DFT results

At the DD-RSH-CAM level, orthorhombic ordered Cd0.75Zn0.25Te [Pmm2] shows a computed band gap of 1.85 eV. According to GGA-PBEsol, rock-salt PbSe [Fm-3m] (+1.8% shear strain between [001] and [110]) (remark: doubtful: the gap is so narrow that the bands may be crossed or inverted) has a computed band gap of 0.05 eV. Measurements on unstrained PbSe (Fm-3m) find a band gap of 0.27 eV (approximate). According to SOGGA11-X, rhombohedral ordered Sr0.5Ca0.5S [R-3m] has a computed band gap of 5.27 eV. According to HSE06, tetragonal BaPdSnSi2 [I4mm] (strained +3% in shear between [001] and [110]) has a computed band gap of 0.00 eV. At the mTASK level, orthorhombic Ga3AlP3Sb [Amm2] shows a computed band gap of 1.33 eV. At the r²SCAN level, zinc-blende Si0.5Ge0.5 (-1.2% biaxial strain parallel to (110)) shows a computed band gap of 0.60 eV. Experimentally, Si0.5Ge0.5 (alloy, amorphous) has an optical gap of 1.45 eV (film, hydrogenated a-Si,Ge:H, about 50 at.% Ge, glow discharge, Tauc plot). According to LDA, orthorhombic W2IrNi [Pmmm] has a computed band gap of 0.00 eV. At the HSE06 level, ZnZrN2 [I-42d] shows a computed band gap of 3.03 eV. According to r²SCAN, trigonal HfPbS3Te [P3m1] has a computed band gap of 0.00 eV. According to HSE06, orthorhombic Cs2PtCl2Br2 [Pmm2] (-3% biaxial strain parallel to (001)) has a computed band gap of 3.34 eV. At the LAK level, rhombohedral AlNiF6 [R-3] shows a computed band gap of 0.87 eV. At the HSE06 level, BaCaZnBi2 [Cmc21] shows a computed band gap of 0.44 eV. According to HSE06, orthorhombic AgCuS [Cmcm] has a computed band gap of 1.20 eV. In experiments on AgCuS (room-temperature orthorhombic (beta), Cmc21), the band gap is 1.25 eV (powder, 300 K, diffuse reflectance). According to GGA-PBEsol, monoclinic NiBi2 [C2/m] (at a pressure of 1.5 GPa) has a computed band gap of 0.00 eV. At the GW (G₀W₀@HSE06) level, LiY2AuO2Te2 [P-4m2] (+2.4% uniaxial strain along [100], other dimensions held) shows a computed band gap of 1.63 eV. At the HSE06 level, tetragonal LiIn3P2Se2 [P-4m2] shows a computed band gap of 1.76 eV.